Computed values

At the PBEsol level, delafossite CuInO<sub>2</sub> (+0.75% uniaxial deformation along [11-20]) shows a volume of 13.7 Å³/atom. As measured, unstrained CuInO2 (R-3m) has a volume of 13.60 Å³/atom (diffraction).
According to PBEsol, AgSnBr<sub>3</sub> (P1, #1) has a mean electronic relative permittivity of 4.948 and a long-wavelength refractive index (mean over directions) of 2.224.
According to HISS+SOC, NbTa<sub>2</sub>W<sub>3</sub> (Cmm2, #35) has a volume of 16.8 Å³/atom.
At the HSE12 level, LaSc<sub>3</sub>S<sub>4</sub> (Pm-3m, #221) (biaxial ε<sub>∥</sub> = -1.5%, (001) plane) shows a volume of 19.3 Å³/atom.
At the HSE12s+SOC level, Hf<sub>3</sub>SnO<sub>8</sub> (P-43m, #215) (remark: without LO-TO splitting) shows a highest zone-center phonon frequency of 767 cm-1.
According to r2SCAN, V<sub>3</sub>Co<sub>6</sub>ZnGa<sub>2</sub> (Immm, #71) has a net magnetic moment of 0.42 μB/atom.
At the HSE06 level, LaY<sub>2</sub>O<sub>4</sub>I (P4/mmm, #123) shows a formation energy of -3.29 eV/atom.
At the r2SCAN level, GeSi<sub>3</sub> (P-6m2, #187) (biaxial ε<sub>∥</sub> = -2%, (0001) plane) shows a theoretical smallest direct gap of 1.419 eV.
According to r2SCAN, Be<sub>2</sub>Zn<sub>3</sub>CdSe<sub>4</sub>Te<sub>2</sub> (P1, #1) has a static dielectric constant of 9.7.
At the HSE06 level, MnP-type NiSi (Pnma) (-1% biaxial strain in the (100) plane) shows a density of states within about 0.2 eV of the Fermi level of 0.203 states/eV per atom, an energy relative to the unstrained cell of 2.478 meV/atom and a mean in-plane stress, positive in tension of -3.313 GPa.
According to LDA, MgLaCuP<sub>2</sub> (P3m1, #156) has a mean electron effective mass of 0.47 m_e.
According to PBEsol, K<sub>2</sub>RbScI<sub>6</sub> (R3, #146) (remark: doubtful) has a mean electron effective mass of 3.42 m_e.
According to PBEsol, Zr<sub>2</sub>TiCu (P4/mmm, #123) has an elastic Debye temperature of 334.5 K.
According to PBEsol, Sn2CGe (P63mc) (-3.6% biaxial strain in the (10-10) plane) has a theoretical band gap of 0.00 eV.
According to rSCAN, GaAlPAs (R3m, #160) (-1% uniaxial deformation along [0001]) has an energy relative to the unstrained cell of 1.047 meV/atom and a uniaxial stress, positive in tension of -1.540 GPa.
At the PET-MAD-S 1.6 (machine-learned potential) level, BaCa<sub>2</sub>F<sub>6</sub> (Immm, #71) shows a formation energy of -4.20 eV/atom.
At the MACE-MPA-0+D3(BJ) (machine-learned potential) level, BaSrZrPdO<sub>6</sub> (F-43m, #216) (remark: doubtful: the cell and its end members may not have kept one structure) shows an energy of mixing from Ba2ZrPdO6 and Sr2ZrPdO6 in the Fm-3m structure of 4.813 meV/atom.
At the PBEsol level, Pb2H2O2ClBr (P3m1) shows a formation energy of -1.13 eV/atom.
At the r2SCAN level, Hf<sub>2</sub>CoCuGe<sub>2</sub> (P3m1, #156) shows a lattice constant a of 4.090 Å, a lattice constant c of 6.482 Å, a density of 11.05 g/cm³ and a mean distance to the nearest neighbour of 2.497 Å.
At the PET-OMat-S (machine-learned potential) level, PbGe<sub>2</sub>Si<sub>7</sub> (R3m, #160) (remark: without LO-TO splitting) shows a highest zone-center phonon frequency of 483 cm-1.
According to MACE-MPA-0+D3(BJ) (machine-learned potential), AlInSi<sub>2</sub>S<sub>6</sub> (Cm, #8) (+2.4% uniaxial deformation along [100]) has a volume of 21.2 Å³/atom.
According to HSE06, Al<sub>3</sub>GaP<sub>2</sub>N<sub>2</sub> (I4/mmm, #139) has a theoretical band gap of 0.00 eV.
At the DSH+SOC level, Ba<sub>2</sub>Te<sub>2</sub>SeS (P1, #1) (biaxial ε<sub>∥</sub> = +1.2%, (001) plane) shows a theoretical smallest direct gap of 1.793 eV.
At the LDA level, Pb<sub>4</sub>SSe<sub>2</sub>Te (Cmmm, #65) shows a shear modulus (Hill average) of 33.67 GPa, a Young's modulus (Hill average) of 84.51 GPa, a Poisson's ratio (Hill average) of 0.255, a longitudinal speed of sound in a polycrystal of 3.444 km/s, a transverse speed of sound in a polycrystal of 1.975 km/s and an elastic Debye temperature of 216.2 K.